## YScB4 (space group Pmmm, No. 47)
DFT (PBEsol) results
bulk modulus: 184 GPa

## anatase TiO2 (space group I41/amd)
DFT (PBEsol) results
bulk modulus: 190 GPa
measured: bulk modulus = 179 GPa (anatase, single crystal, 298 K, high-pressure single-crystal X-ray diffraction)

## Mg3InC (space group Pm-3m, No. 221)
r2SCAN meta-GGA results
bulk modulus: 67 GPa

## hexagonal close-packed rhenium
PET-OMAD-S (machine-learned potential) results
bulk modulus: 331 GPa
measured: bulk modulus = 372 GPa (298 K, isothermal)